DFT results

WMoC (010) [Pna2_1, #33] (6.1 Å film) was studied in DFT (PBE), where its work function Φ equals 4.3 eV.

Within DFT (PBE), a neutral missing Te atom (next to 2 Li and 4 Sc) in NaLiSc2Te4 [P4/mmm, #123] (32-atom cell) is found to have a mean outward displacement of first-shell atoms from the defect site of 0.205 Å and a maximum change in position of a host atom of 0.251 Å.

A neutral missing Bi atom in zinc-blende gallium bismuthide (32-atom cell) was studied in DFT (PBEsol), where its density of states N(E) averaged over approximately EF ± 0.4 eV equals 0.387 states/eV per atom.

A neutral Se antisite on the S site in NbWSSe3 [P3m1, #156] (24-atom cell, from the pure elements) was studied in PBE+D3(BJ), where its defect formation energy equals 0.5 eV.

ZrTaC2 [P4/mmm, #123] was studied in DFT (PBE), where its volume per atom equals 12 A^3/atom.

Within RPBE, the (11-20) surface of MnFeTe2 [P-3m1] (8.3 Å film) (remark: doubtful: it includes the strain energy of another functional's geometry) is found to have a surface energy γ of 0.4 J m-2.

Within r2SCAN+rVV10, a nanosheet of GeBiSbTe4 [R3m, #160] (2 layers) is found to have a calculated minimum direct band gap of 0.604 eV. As measured, bulk GeBiSbTe4 (trigonal, R-3m) has a band gap of 0.2 eV.

Within r2SCAN+rVV10, a sheet of TaSe2 [P63/mmc] (2 layers) is found to have a work function Φ of 5.6 eV. When TaSe2 (P63/mmc) is measured, the work function is 5.5 eV (film, 4 layers, in-situ ultraviolet photoemission).

Ga2AlInO6 [Cm] was studied in DFT (PBEsol), where its CBM effective mass equals 0.26 m0.

A Ga dopant on a Zn site in HgZnSeTe [R3m, #160] (1 in 7) was studied in MACE-MPA-0 (machine-learned potential), where its substitution energy equals 0.5 eV.

demicheleite-(Br) (bismuth sulfobromide) was studied in r2SCAN+D3(BJ), where its cell length a equals 8.234 Å, its b-axis length equals 4.060 Å and its cell parameter along the c axis equals 9.856 Å. Measurements on it find a = 8.155, b = 4.064, c = 9.86 Å (powder X-ray diffraction, on the paper's own axes).

HfGe2N4 [Fd-3m, #227] was studied in DFT (PBE), where its CBM effective mass equals 0.68 m0.

A (001)-oriented film of PtCu2Al2 (about 13 Å thick ({110} on the underlying tetragonal axes)) was studied in r2SCAN meta-GGA, where its density of states N(E) averaged over approximately EF ± 0.2 eV equals 0.272 states/eV per atom.

A neutral missing Te atom (6-fold site) in a sheet of Sc2SeTe2 (35-atom cell) was studied in DFT (PBE) (remark: doubtful), where its VBM depth below vacuum equals 5.1 eV.

Au substituting for Cd in defect chalcopyrite CdAl2S4 [I-4] (1 in 5) was studied in HSE06@PBE, where its calculated widest DOS gap near the Fermi level EF equals 2.314 eV, its calculated electronic gap between occupied and empty levels equals 0.823 eV, its total spin magnetic moment of the cell equals 0.998 μB and its largest atomic spin magnetic moment equals 0.265 μB. As measured, undoped CdAl2S4 (tetragonal, I-4) has a band gap of 4.2 eV (approximate).

A neutral missing Si atom (site 2 of 2) in Nb2Si3C5 [Cm, #8] (30-atom cell) was studied in r2SCAN+rVV10, where its density of states N(E) averaged over approximately EF ± 0.4 eV equals 0.300 states/eV per atom.

A (0001)-oriented film of ReFe3 (about 10 Å thick ({0001} on the underlying hexagonal axes), with Os for the outermost Fe) was studied in DFT (PBEsol) (remark: doubtful), where its density of states N(E) averaged over approximately EF ± 0.2 eV equals 1.007 states/eV per atom.

The (111) surface of antifluorite K2Se [Fm-3m] (4.3 Å film) was studied in DFT-LDA, where its calculated minimum direct band gap equals 2.120 eV.

Within DFT (PBE), a N dopant on an O site in YAuO2 [P6_3/mmc, #194] (under -1.5% of biaxial strain in the (0001) plane, 1 in 16) is found to have a calculated widest DOS gap near the Fermi level EF of 2.416 eV and a calculated electronic gap between occupied and empty levels of 0.000 eV.

Ba3GaN3 (0001) [P6_3/m, #176] (5.7 Å film) was studied in LAK, where its VBM depth below vacuum equals 2.8 eV.

A (11-20)-oriented film of MoB2 (molybdenum diboride) (about 11 Å thick, with Cr for the outermost Mo) was studied in DFT (PBEsol), where its net magnetization equals 0.2 μB/atom.

The (100) surface of bct Sn [I4/mmm] (10.9 Å film) was studied in PBE+SOC (remark: doubtful: it includes the strain energy of another functional's geometry), where its surface energy γ equals 0.4 J m-2. Measurements on Sn (I41/amd) find a mean surface energy of 0.69 J/m².

Within BLYP, a neutral missing S atom (site 2 of 2) in Sc2GaAlS6 [R3, #146] (30-atom cell, from the pure elements) (remark: doubtful: it includes the strain energy of another functional's geometry) is found to have a defect formation energy of 1.3 eV.

Within DFT (PBEsol), Zn substituting for In (site 3 of 3) in In3GaP4 [P1] (1 in 12) (remark: doubtful) is found to have a substitution energy of 0.5 eV.

YPbPS [P4/mmm, #123] was studied in DFT (PBEsol), where its density of states N(E) averaged over approximately EF ± 0.2 eV equals 0.070 states/eV per atom, its arithmetic mean of the Voigt and Reuss shear moduli equals 42.99 GPa, its Hill Young's modulus EH equals 108.5 GPa, its elastic tensor component C11 equals 140.2 GPa, its elastic tensor component C12 equals 74.84 GPa and its elastic tensor component C13 equals 21.14 GPa.

TaNbN2 [C2, #5] was studied in DFT (PBE), where its volume per atom equals 11 A^3/atom.

Hf2TiMoSi8 [P2, #3] was studied in DFT (PBEsol), where its density of states N(E) averaged over approximately EF ± 0.4 eV equals 0.330 states/eV per atom.

Cl substituting for O (next to 1 Al and 3 Ga) in Al2InGaO6 [P-3m1] (16.7% Cl) was studied in WC (remark: doubtful: the moment doesn't fit the electron count, so bands are partly filled on this k-mesh), where its total spin magnetic moment of the cell equals 0.518 μB and its largest atomic spin magnetic moment equals 0.112 μB.

The (001) facet of FeB (iron monoboride) [Pnma, #62] (4.0 Å film) was studied in revPBE, where its net magnetization equals 1.0 μB/atom.

Within PBE+D3, a neutral missing Ga atom in GaAlAsBi [R3m, #160] (28-atom cell) is found to have a density of states N(E) averaged over approximately EF ± 0.4 eV of 0.263 states/eV per atom.

A Co dopant on a Si site (next to 1 Si and 3 Sn) in Si3CSn2 [P3m1, #156] (1 in 12) was studied in LAK, where its density of states N(E) averaged over approximately EF ± 0.4 eV equals 0.231 states/eV per atom.

Within MS2, a neutral Te interstitial in Al2CTe [R3m] (28-atom cell, from the pure elements) (remark: doubtful: it includes the strain energy of another functional's geometry) is found to have a defect formation energy of 1.2 eV.